DFT results

Pb2SeTe [R-3m] was studied in LDA, where its volume per atom equals 29 Å³/atom.

Within GGA-PBEsol, trigonal ordered Hg₀.₅Zn₀.₅Se [#156] is found to have a shear modulus (VRH average) of 18.73 GPa, a Hill Young's modulus E_H of 50.52 GPa, an elastic tensor component C11 of 77.03 GPa, an elastic tensor component C12 of 44.00 GPa, an elastic tensor component C13 of 38.94 GPa and an elastic tensor component C33 of 106.4 GPa.

Within GGA-PBE, HfZr2TiO8 [Cm] (+0.75% uniaxial strain along [100]) is found to have a longest center-to-vertex distance in the O coordination polyhedron of 2.256 Å and an average transverse strain of -0.267 %.

tetragonal TaSiAs [#129] was studied in GGA-PBE (remark: without LO-TO splitting), where its top zone-centre optical mode equals 408 cm⁻¹. Experiment gives TaSiAs (P4/nmm) a highest zone-centre phonon of 420 cm⁻¹ (nanostructure, Raman).

Within GGA-PBEsol, InGaAl2N4 [P-42m] (+0.8% uniaxial strain along [001]) is found to have a calculated smallest valence-to-conduction band gap at the same k-point of 1.864 eV.

Within SevenNet-0 (machine-learned potential), orthorhombic Ta₂TiC₃ [#71] (-1.5% biaxial strain in the (010) plane) is found to have an elastic strain energy of 9.989 meV/atom and an average in-plane stress (tensile positive) of -10.20 GPa.

rock salt scandium(III) nitride [#225] (-0.75% biaxial strain in the (001) plane) was studied in PET-MAD-S 1.6 (machine-learned potential) (remark: without LO-TO splitting), where its top zone-centre optical mode equals 387 cm⁻¹. Experimentally, ScN (Fm-3m) has a highest zone-centre phonon of 340.7 cm⁻¹ (film, spectroscopic ellipsometry).

Within EAM (force field), Zr2FePd3 [R-3m] is found to have a volume per atom of 17 Å³/atom.

Within GGA-PBEsol, tetragonal barium calcium tungsten oxide [#87] (+2.4% biaxial strain in the (110) plane, other dimensions held) is found to have a static ε_r of 35.

Within GGA-PBEsol, monoclinic Co₃Ni₃Sn₄S₄ [#8] (-1.6% biaxial strain in the (001) plane) is found to have an a of 9.068 Å, a unit-cell edge length b of 5.238 Å, a c of 9.385 Å, a theoretical density of 7.530 g/cm^3, an average nearest-neighbor distance ⟨d_NN⟩ of 2.276 Å and a smallest first-neighbour distance of nickel of 2.135 Å.

rhombohedral Ta₅Al₂C₃ [#166] was studied in SevenNet-l3i5 (machine-learned potential), where its volume per atom equals 14 Å³/atom.

Within GGA-PBEsol, 4H-zinc monosulfide (+1.6% biaxial strain in the (0001) plane) is found to have a lowest zone-center optical phonon frequency (negative if imaginary) of 52.57 cm⁻¹.

Within r²SCAN, monoclinic WMoGe₂Si₂ [#8] (+1.2% biaxial strain in the (010) plane) is found to have a longest center-to-vertex distance in the Si coordination polyhedron of 2.782 Å and an out-of-plane strain normal to (010) of -0.580 %.

Within revPBE, rhombohedral Ta₅CN₄ [#166] (at 4.5 GPa) is found to have a calculated E_g of 0.0 eV.

Al2AsSb [Pmm2] was studied in r²SCAN, where its directionally averaged hole effective mass (harmonic mean) equals 0.236 m₀.

SnGe3 [P63mc] (+1% biaxial strain in the (0001) plane, other dimensions held) was studied in GGA-PBEsol, where its average nearest-neighbor distance ⟨d_NN⟩ equals 2.532 Å, its smallest first-neighbour distance of tin equals 2.610 Å and its longest center-to-vertex distance in the Sn coordination polyhedron equals 2.651 Å.